Computed values

crystal  space group  system  functional  remark  result  observed
PbWO5  Cm, #8  -  AM05  -  volume 15.5 Å³/atom  -
Ta2BP  P63/mmc, #194  -  HSE  -  bulk modulus 240 GPa  -
In6P3AsSb2  P3m1, #156  -1.5% uniaxial strain along [1-100]  DFT-LDA  -  theoretical band gap 0.00 eV  -
LiNaAg2I4  I-42m, #121  -  optB88-vdW  -  hole mass (harmonic mean over directions) 0.718 m_e  -
Li2MgTiSe4  P2/m, #10  -  PET-OMAD-S+D3(BJ) (machine-learned potential)  -  shear modulus (Hill average) 34.35 GPa; Young's modulus (Hill average) 84.73 GPa; Poisson's ratio (Hill average) 0.233; longitudinal speed of sound in a polycrystal 4.596 km/s; transverse speed of sound in a polycrystal 2.711 km/s; elastic Debye temperature 342.2 K  -
K2Li2SeTe  P4mm, #99  -  GGA-PBEsol  -  bulk modulus 24 GPa  -
Pb4CdSTe4  R-3m  -  GGA-PBEsol  -  elastic Debye temperature 171.8 K  -
Nb4CSb2P  P-3m1, #164  -  PET-OMat-S (machine-learned potential)  -  elastic constant C44 99.79 GPa; Poisson's ratio (Hill average) 0.313; longitudinal speed of sound in a polycrystal 5.472 km/s; transverse speed of sound in a polycrystal 2.854 km/s; elastic Debye temperature 365.4 K  -
hawleyite (CdS)  -  -  r2SCAN+D4  -  mean electronic relative permittivity 5.497; long-wavelength refractive index (mean over directions) 2.345; birefringence (extraordinary less ordinary index) 0.000  electronic permittivity = 5.27 (zincblende), refractive index = 2.5 (hawleyite, at 589 nm); CdS (hexagonal, P63mc): size of the birefringence = 0.023 (at 589 nm)
alpha-Sr2VO4  I4/mmm, #139  +2% biaxial strain in the (001) plane  r²SCAN  -  density of states within about 0.2 eV of the Fermi level 0.397 states/eV per atom; spin polarisation near the Fermi level 99.49 %; largest spin moment on one atom 0.873 μB; energy relative to the unstrained cell 8.563 meV/atom; mean in-plane stress, positive in tension 4.208 GPa  -
BiCuSeO  P4/nmm, #129  -0.75% biaxial strain in the (001) plane  PET-OMAD-S (machine-learned potential)  -  volume 16.8 Å³/atom  -
BaSi  Imma, #74  on the lattice of BaAl  SCAN  -  density of states within about 0.2 eV of the Fermi level 0.306 states/eV per atom; mean Fermi velocity 4.822 10⁵ m/s  -
B3PAsSb  Imm2, #44  -  GGA-PBEsol  -  longitudinal speed of sound in a polycrystal 7.574 km/s; transverse speed of sound in a polycrystal 4.803 km/s; elastic Debye temperature 649.5 K  -
AuNi2Zn  I-4m2, #119  -  TM  -  formation energy -0.09 eV/atom  -
CaCuAl  P4/nmm  on the lattice of CaPtAl  r²SCAN  -  density of states within about 0.2 eV of the Fermi level 0.480 states/eV per atom; Drude plasma energy (mean over directions) 5.348 eV; Drude plasma energy (in the basal plane) 6.200 eV; Drude plasma energy (along c) 2.985 eV; resistivity times mean free path, ρλ (mean over directions) 12.39 10⁻¹⁶ Ω m²; resistivity times mean free path, ρλ (in the basal plane) 9.510 10⁻¹⁶ Ω m²  -
In3AsO4  P63, #173  -  HSE  -  volume 20.9 Å³/atom  -
HfZrSi2O8  I-4, #82  -  GGA-PBEsol  -  lowest optical phonon at the zone centre (negative if imaginary) 169.8 cm⁻¹; mean lattice thermal conductivity at 300 K 13.00 W/(m K); lattice thermal conductivity across the c axis at 300 K 14.44 W/(m K); lattice thermal conductivity along the c axis at 300 K 10.12 W/(m K); mean lattice thermal conductivity at 300 K with a single isotope of each element 13.12 W/(m K)  -
LuAlTa2O8  Imm2  -  GGA-PBEsol  -  bulk modulus 210 GPa  -
PbSb2O6  C2/m, #12  -  r²SCAN  without LO-TO splitting  highest zone-center phonon frequency 764 cm-1  -
NaYO2  R3m, #160  -  GGA-PBEsol  -  theoretical smallest direct gap 4.043 eV  -
ZrNbGe2Sb2  P4mm, #99  -  rev-vdW-DF2  -  bulk modulus 105 GPa  -
HfN  P63/mmc, #194  -  WC  -  volume 11.5 Å³/atom  HfN (Fm-3m): volume = 11.53 Å³/atom (diffraction)
ordered AlP0.5As0.5  Pmc21, #26  -  r²SCAN  -  lattice constant a 3.934 Å; lattice constant b 6.809 Å; lattice constant c 6.463 Å; density 3.067 g/cm³; mean distance to the nearest neighbour 2.391 Å; shortest distance from P to its first shell of neighbours 2.370 Å  -
SrNiH6  R-3m, #166  -  AM05  -  lowest optical phonon at the zone centre (negative if imaginary) 105.3 cm⁻¹; mean electronic relative permittivity 5.665; long-wavelength refractive index (mean over directions) 2.380; birefringence (extraordinary less ordinary index) 0.139  -
Zr2CuB2  Cmmm  on the lattice of Ti2CuB2  r²SCAN  -  theoretical band gap 0.00 eV  -
WFe2Ni  P4/mmm  at 2.5 GPa  WC  -  net magnetic moment 0.42 μB/atom  -
RuIr3  P4/mmm  on the lattice of FeIr3  PBEsol+DMFT  -  largest lasting moment of a d shell in the paramagnet 0.104 μB; largest instantaneous moment of a d shell 1.546 μB; mass enhancement of the quasiparticles 1.058  -
Sr2CoAuP  P4/mmm, #123  -  HSE  -  lowest optical phonon at the zone centre (negative if imaginary) -50.89 cm⁻¹  -
Mg4Mn4Si3Ge  I4mm  -  SCAN  not the ground state  density of states within about 0.4 eV of the Fermi level 0.513 states/eV per atom; spin polarisation near the Fermi level -21.06 %; largest spin moment on one atom 2.652 μB  -
In2Te  P-3m1, #164  -  r2SCAN+D3(BJ)  -  volume 30.6 Å³/atom  -
La2ZnGe  Fm-3m, #225  -  GGA-PBEsol  -  formation energy -0.54 eV/atom  -
Be2Nb  P6/mmm  -  r²SCAN  -  resistivity times mean free path, ρλ (in the basal plane) 24.01 10⁻¹⁶ Ω m²; resistivity times mean free path, ρλ (along c) 5.968 10⁻¹⁶ Ω m²  -